Simulation summary

Ti₂GeC MAX phase was studied in PBE+D3, where its isotropic shear modulus equals 118 GPa, its isotropic Young's modulus equals 288 GPa, its isotropic Poisson's ratio equals 0.217, its elastic constant C11 equals 310 GPa, its elastic constant C12 equals 82.2 GPa and its elastic constant C13 equals 107 GPa.
NbFeSb in F-43m was studied in r²SCAN, at 300 K with vibrations, where its volume equals 17 Å³ per atom.
Within B3LYP, neodymium gallate in #62 (remark: 4f levels left out) is found to have a calculated least direct gap of 5.56 eV. When it is measured, the smallest direct gap is 6.29 eV (generalized ellipsometry).
Within r²SCAN, corrected for spin-orbit coupling, ZrSnS₃ in #62 is found to have a calculated least direct gap of 1.26 eV. When it is measured, the band gap is 1.21 eV (powder, optical measurement).
HgCl in I4/mmm was studied in B3LYP, where its lattice constant a equals 4.908 Å and its lattice constant c equals 11.139 Å. Experiment gives it a = 4.46, c = 10.91 Å (HgCl type).
C15 YIr₂ in #227 was studied in BEEF-vdW, with its ensemble's spread, where its formation energy equals -0.8 eV per atom. Measurements on YIr2 (Fd-3m) find a formation enthalpy of -178 kJ/mol (give or take 0.029, by direct-synthesis calorimetry).
Within RPBE, cesium manganese bromide in #194 is found to have a calculated least direct gap of 2.51 eV.
calcium hexaboride in #221 was studied in vdW-DF2, where its elastic constant C33 equals 420 GPa, its elastic constant C44 equals 43.7 GPa and its elastic constant C66 equals 43.7 GPa.
Within r²SCAN-L, ZrCl4 in P2/c is found to have a formation energy of -2.0 eV per atom. As measured, it has a formation enthalpy of -980.5 kJ/mol, or -2.032 eV/atom (single crystal, 298 K).
B2 LaAg was studied in BEEF-vdW, where its elastic constant C33 equals 57.8 GPa, its elastic constant C44 equals 22.3 GPa and its elastic constant C66 equals 22.3 GPa. Experiment gives it a C44 of 20.9 GPa (270 K, elastic constant measurement).
cesium silver bismuth chloride double perovskite in #225 was studied in revPBE, where its elastic constant C33 equals 19.5 GPa, its elastic constant C44 equals 7.1 GPa and its elastic constant C66 equals 7.1 GPa. When it is measured, the C44 is 8.55 GPa (single crystal, 293 K, Brillouin light scattering).
spherocobaltite (cobalt carbonate) was studied in r²SCANh, where its formation energy equals -1.5 eV per atom. When it is measured, the formation enthalpy is -713 kJ/mol (298 K).
defect chalcopyrite zinc indium telluride was studied in HSE06 hybrid DFT, where its lattice constant a equals 6.202 Å and its lattice constant c equals 12.493 Å. In experiments on it, a = 6.122, c = 12.24 Å (defect chalcopyrite, 298 K).
perovskite YTiO₃ was studied in PBE0 (remark: the highest polar mode's), where its TO phonon at Γ equals 561 cm⁻¹.
NiPS3 in C2/m was studied in r²SCAN0, where its calculated least direct gap equals 4.45 eV. Experiment gives it an optical gap of 1.6 eV (monoclinic).
Within LC-ωPBE, Y3Sc2Al3O12 in Ia-3d (on the r2SCAN structure) is found to have a calculated band gap of 11.7 eV. In experiments on Y3Sc2Al3O12 (Ia-3d), the band gap is 6.0 eV (garnet, 298 K).